DFT results

According to PET-MAD-S 1.6 (machine-learned potential), Ca2NF (Fd-3m, no. 227) has a vL (polycrystal) of 6.830 km/s, a vt (polycrystal) of 4.122 km/s and a Debye temperature (elastic) of 545.4 K.
At the DFT (PBEsol) level, Ni2GaS4 (Fd-3m, no. 227) shows a Poisson's ratio (Voigt–Reuss–Hill average) of 0.360, a vL (polycrystal) of 5.685 km/s, a vt (polycrystal) of 2.659 km/s and a Debye temperature (elastic) of 353.2 K.
At the r2SCAN meta-GGA level, Pd2TeSe6 (P-31m, no. 162) shows a bulk modulus of 51 GPa.
According to LMBJ, LiAgBa2Te2F2 (P-4m2, no. 115) has a harmonic mean of the directional hole effective masses of 0.690 m_0.
According to BLYP, cubic LaGaO3 has a calculated smallest direct gap of 3.328 eV. Experiment gives LaGaO3 (Pnma) a band gap of 4.4 eV.
At the DFT (PBEsol) level, K3SeO4F (P-43m, no. 215) (constrained to the K3TeO4F lattice) (remark: doubtful) shows a harmonic mean of the directional hole effective masses of 5.817 m_0.
At the HSE06+D3(BJ) level, C7H3IN4 (P2_1, no. 4) (at 4.5 GPa) shows a calculated smallest direct gap of 3.136 eV.
According to r2SCAN+D3(BJ), C10H10Cl2CdN6O2 (P-1) has a longest Cd–neighbour distance in the first coordination sphere of 2.606 Å.
According to MGGAC, TaMoCo4Al2 (P4/mmm, no. 123) (+1.5% isotropic strain within the (001) plane) has a magnetization M of 0.62 μB/atom.
At the HSE06 hybrid DFT level, Y2ZnSnO6 (C2/m, no. 12) (at 2.5 GPa) shows a calculated smallest direct gap of 4.511 eV and a median optical transition energy of 10.32 eV.
According to r2SCAN meta-GGA, ordered RbTe0.75Se0.25 (Pm, no. 6) (+1.5% isotropic strain within the (001) plane) (remark: doubtful) has a conduction-band effective mass of 0.91 m_0.
At the SCAN+rVV10 level, CaNbO3 (Pm-3m) (on the lattice of CaVO3) shows a N(E) within ~0.2 eV of EF of 0.188 states/eV per atom.
According to HSE06 hybrid DFT, MgY2Zn2Cd2 (P1, no. 1) (remark: doubtful: it includes the strain energy of another functional's geometry) has a total energy with respect to the C2/m-ordered phase of 9.612 meV atom⁻¹.
At the r2SCAN meta-GGA level, Mo2RhAl (P4/mmm, no. 123) shows a Debye temperature (elastic) of 451.4 K.
At the HISS level, CS2 (P4_2/mnm, no. 136) (at 6 GPa) (remark: doubtful) shows a harmonic mean of the directional hole effective masses of 0.561 m_0.
According to DFT (PBEsol), Mo2Al3 (I4/mmm, no. 139) (+1.2% isotropic strain within the (001) plane) has a N(E) within ~0.2 eV of EF of 0.517 states/eV per atom, a strain-induced change in total energy of 3.307 meV atom⁻¹ and an average of the two in-plane principal stresses (tension taken as positive) of 2.722 GPa.